LDA run on Ti2Cl3Br3 (Pm) finished: calculated band gap Eg = 0.0 eV
vdW-DF-cx run on NbVSe4 (P-6m2), ε_biax = +1.6% in the (0001) plane, all other strains zero finished: calculated band gap Eg = 0.0 eV
vdW-DF-cx run on GaAgSeS (I2_12_12_1), using the AgInSeS cell parameters finished: calculated band gap Eg = 0.3 eV; vs expt.: GaAgSeS (alloy, I-42d): band gap = 2.33 eV (nanostructure, UV-vis absorption edge extrapolation)
HSE06@PBE run on Bi2Te2Se, ultrathin sheet, under an in-plane biaxial strain of +1% finished: calculated band gap Eg = 1.4 eV
rev-vdW-DF2 run on ReNb3S4Se4 (P3m1) finished: calculated band gap Eg = 0.0 eV
PBE0 run on C (Fd-3m) finished: calculated band gap Eg = 6.3 eV; vs expt.: band gap = 5.4 eV (diamond, 298 K)
r2SCAN+rVV10 run on PtNiCo2 (I4/mmm) finished: calculated band gap Eg = 0.0 eV
PBE+D3 run on Hg5Mg3S7Se (P3m1) finished: calculated band gap Eg = 0.0 eV